First-principles data

CdMnTe₂ (space group P4/mmm) was studied in DFT-LDA (remark: not the ground state), where its density of states within about 0.2 eV of the Fermi energy equals 0.313 states/eV per atom, its mean Fermi speed equals 6.068 10⁵ m/s, its degree of spin polarisation around EF equals 36.83 %, its maximum atom-resolved spin moment equals 4.642 μ_B and its relative energy vs. the Pmn21 polymorph equals 58.43 meV per atom.
ilmenite-type MnGeO3 (space group R-3) was studied in HSE06 hybrid DFT, where its theoretical electronic band gap equals 3.5 eV.
Within GW (G0W0@PBE), CdSe₃Zn₂ (space group P3m1) (remark: doubtful: differences from other cells or methods may come from unequal k-meshes, smearings or other settings) is found to have a theoretical minimum direct band gap of 1.445 eV.
Within PET-OMat-S (machine-learned potential), Co₂NbRu (space group P4/mmm) is found to have a C44 of 150.8 GPa, a VRH Poisson's ratio of 0.282, a longitudinal wave speed cL in a polycrystal of 6.161 km/s, a transverse sound velocity vt of the polycrystalline aggregate of 3.396 km/s and a θD from the mean sound velocity of 478.6 K.
Within r2SCAN meta-GGA, AlIn₂O₆Sc (space group R3) ((101̄0)-plane biaxial strain: -1.2%) is found to have a theoretical minimum direct band gap of 3.269 eV.
AlBi₂Ga (space group P3m1) was studied in PET-OMat-S (machine-learned potential), where its Hill shear modulus equals 19.71 GPa, its VRH-averaged elastic modulus E equals 49.96 GPa, its C11 equals 63.49 GPa, its C12 equals 24.50 GPa, its C13 equals 17.64 GPa and its C33 equals 75.57 GPa.
magnesium oxide was studied in HSE06@PBE, where its theoretical electronic band gap equals 6.5 eV. As measured, it has a band gap of 7.77 eV (rocksalt, 300 K).
Within DFT (PBE), an atomically thin sheet of PbSSeSn (remark: doubtful) is found to have an electron affinity (EA) of 2.8 eV.
Within DFT (PBEsol), L12 Au3Ni (space group Pm-3m) (at 6 GPa) is found to have a minimum optical phonon frequency ω_min at the Γ point (imaginary modes negative) of 99.50 cm^-1.
Within DFT (PBE), nickel(II) oxide (space group R3̄m) ((0001)-plane biaxial strain: -1.5%) is found to have a perpendicular strain ε⊥ along the (0001) normal of 1.808 %.
AsNb₃P₅Ta₃ (space group Cm) was studied in DFT (PBEsol), where its minimum first-shell distance around Nb equals 2.497 Å and its distance from Nb to its farthest first-shell neighbor equals 2.583 Å.
Within r2SCAN meta-GGA, Li2W2O7 (space group P-1) (+2% biaxial strain in the (001) plane) is found to have a theoretical electronic band gap of 3.9 eV. Experiment gives unstrained Li2W2O7 (P-1) an optical gap of 4.03 eV (powder, absorption onset in UV-Vis diffuse reflectance).
InTi₃ (space group Pm3̄m) was studied in DFT (PBEsol), where its crystal density equals 6.195 g/cm3, its mean distance to the closest neighbouring atom equals 2.904 Å, its lattice parameter along the a axis equals 4.107 Å and its average distance from the Ti site to its 12 nearest neighbors equals 2.904 Å.
Within DFT (PBE), Ti8CN3 (space group C222) is found to have a density of states within about 0.4 eV of the Fermi energy of 0.502 states/eV per atom.
CoMnNiPt (space group P4mm) was studied in DFT (PBEsol) (remark: doubtful: it includes the strain energy of another functional's geometry), where its enthalpy of formation equals 0.0 eV/atom.
CuH₁₂N₂O₆Si (space group P1̄) was studied in HSE06 hybrid DFT, where its maximum atom-resolved spin moment equals 0.704 μ_B.